Simulation summary

According to PET-OMat-S (machine-learned potential), InGaPSb in R3m has a cell volume per atom of 28.1 Å³/atom.
At the PBEsol level, ordered In0.75Ga0.25Se in Cmmm (+3% strain applied along the [001] axis) shows a cell volume per atom of 23.7 Å³/atom.
According to PBEsol, ordered CdSe0.2Te0.8 in I4/mmm (+2% strain applied along the [110] axis) has a cell volume per atom of 26.4 Å³/atom.
According to PBEsol, Sn3Ge5 in P-43m has a cell volume per atom of 27.1 Å³/atom.
According to SevenNet-l3i5 (machine-learned potential), ZrSi3O8 in C2/m has a cell volume per atom of 9.2 Å³/atom.
At the MACE-MPA-0 (machine-learned potential) level, In2NAs in Pmn21 (+3.6% biaxial strain in the (001) plane) shows a cell volume per atom of 22.4 Å³/atom.
According to SevenNet-l3i5 (machine-learned potential), AuCuHg2Si2 in F222 (at 15 GPa) has a cell volume per atom of 16.5 Å³/atom.
According to PBE, LiInO2 in I41/amd has a cell volume per atom of 11.4 Å³/atom.
According to PET-MAD-S 1.6 (machine-learned potential), Y3GaN4 in P3m1 (remark: doubtful: it relaxed to a cell whose proportions differ from the given one's by over 8%) has a cell volume per atom of 15.9 Å³/atom.
According to r²SCAN, 2H-GaSb (-1% equibiaxial strain in (10-10)) has a cell volume per atom of 28.4 Å³/atom.
At the PBE level, MgPdTe4 in P21/c (+1% equibiaxial strain in (010)) shows a cell volume per atom of 28.8 Å³/atom.
At the revPBE level, IrAl5 in R-3c shows a cell volume per atom of 15.5 Å³/atom.
At the PBE level, ordered Ga0.5Al0.5N in P3m1 (at 0.5 GPa) shows a cell volume per atom of 11.2 Å³/atom.
At the LDA level, CoZnAsBr in R3m shows a cell volume per atom of 19.2 Å³/atom.
According to PBEsol, MnFePtNi in Pmmm (-3% strain applied along the [001] axis) has a cell volume per atom of 12.2 Å³/atom.
According to PBEsol, IrAg2CuAl2 in P-4m2 (at 8 GPa) has a cell volume per atom of 16.5 Å³/atom.
At the r²SCAN+D3(BJ) level, SnI4 in P-43m shows a cell volume per atom of 46.6 Å³/atom. In experiments on SnI4 (Pa-3), the volume is 46.07 Å³/atom (diffraction).
According to PBEsol, TiSeN2S in I-4m2 has a cell volume per atom of 14.1 Å³/atom.
At the PBEsol level, MgNiZn in Imma shows a cell volume per atom of 14.0 Å³/atom.
At the PBEsol level, Na2BaNBr in P4/mmm shows a cell volume per atom of 24.7 Å³/atom.
According to PBE, Zn5S4Te in R3m has a cell volume per atom of 22.0 Å³/atom.
At the PBE level, TaCo6Ge6 in P6/mmm (-1% uniaxial strain along [1-100]) shows a cell volume per atom of 12.9 Å³/atom.
According to non-SCC DFTB (tight binding), moganite (SiO2) in C2/c has a cell volume per atom of 12.5 Å³/atom. As measured, it has a volume of 12.67 Å³/atom (298 K, diffraction).
At the PET-MAD-S 1.6 (machine-learned potential) level, NbW2MoSi8 in P2/m shows a cell volume per atom of 13.6 Å³/atom.
According to PBE, HfZr2Nb2N5 in R3m (-0.8% biaxial strain in the (0001) plane) has a cell volume per atom of 11.4 Å³/atom.
At the PBEsol level, GaBP2 in Ima2 shows a cell volume per atom of 15.6 Å³/atom.
According to LDA, KAgBrI in R3m (at 0.5 GPa) has a cell volume per atom of 28.8 Å³/atom.
According to vdW-DF-C09, wurtzite GaP (+2.4% strain applied along the [11-20] axis) has a cell volume per atom of 21.0 Å³/atom. In the lab, unstrained GaP (F-43m) shows a volume of 20.24 Å³/atom (diffraction).
At the MACE-MPA-0 (machine-learned potential) level, Mg2ZnO3 in P-3m1 shows a cell volume per atom of 9.8 Å³/atom.
At the PET-OMat-S+D3(BJ) (machine-learned potential) level, Sn2PtS5Se in P3m1 shows a cell volume per atom of 21.1 Å³/atom.
According to MACE-MPA-0 (machine-learned potential), LiLaSn2O6 in P4/mmm has a cell volume per atom of 13.5 Å³/atom.
At the MACE-MPA-0+D3(BJ) (machine-learned potential) level, GaInO3 in R3c shows a cell volume per atom of 11.2 Å³/atom. In experiments on GaInO3 (P63/mmc), the volume is 11.42 Å³/atom (diffraction).